Calculated properties

rev-vdW-DF2 predicts that Tm2SiI2 in R-3m has a formation energy of -1.14 eV atom⁻¹.
HSE06, with the vacuum from r²SCAN+rVV10 predicts that the (0001) surface of TlAs4O6I in P6/mmm has a HSE06 ionisation potential (IP) for the lowest-energy facet of 6.51 eV and an E_vac − EC (HSE06) of 2.84 eV.
DFT (r2SCAN) predicts that rutile (titanium dioxide) has a theoretical density of 4.25 g/cc, a formation energy ΔEcp relative to the most competing phases of 14 meV atom⁻¹ and an E_coh of 6.77 eV atom⁻¹. As measured, it has a density of 4.25 g/cm³ (rutile) and a cohesive energy of 6.6 eV per atom (rutile).
hybrid DFT (HSE06) predicts that BaPoO3 in No. 11 has a theoretical band gap of 2.36 eV.
r²SCAN+rVV10 gives Tl2SnCl6 (thallium hexachlorostannate) in No. 225 a net spin moment of 0.00 Bohr magnetons per atom.
VASP (PBEsol with hybrid band edges) predicts that BAs grown in a hydrogen ambient (10^−1 bar, 850 °C, anion share 0) with Si at a doping level of 10^17.4 cm⁻³ and given a post-growth anneal at 600 °C has a log₁₀ of the hole density in cm⁻³ of 17.32, an acceptor level EA of 0.0461 eV, a log10 of the compensating charge concentration in cm⁻³ of 12.28 and a dopant supersaturation of -0.610 eV.
r²SCAN+rVV10 gives NaAlS2 in No. 186 a mean atomic volume of 21.2 A^3/atom.
hybrid DFT (HSE06) gives βII-lithium orthovanadate a theoretical Eg^dir of 5.81 eV. Measurements on it find an optical gap of 3.87 eV (single crystal, UV-visible transmission edge).
DFT (r2SCAN) gives HfIr3B4 in No. 176 a formation energy of -0.56 eV atom⁻¹.
r²SCAN+rVV10 predicts that B2 CaPd (111) has an electron work function of 3.16 eV.
DFT (r2SCAN) predicts that GaN: GaN with 2 N and 2 H added, in charge state +2, structure bc6ea7 has an energy difference ΔE with respect to the starting configuration of -4.11 eV.
Our DFT code (r²SCAN) gives the MnO/CaO/Mo(100) heterostructure (ε = −2%) an electronic work function φ of 2.86 eV, an ordering energy E_order of 21.5 meV, a film stress × thickness of -9.39 N/m and a work of separation of 1.80 J/m^2.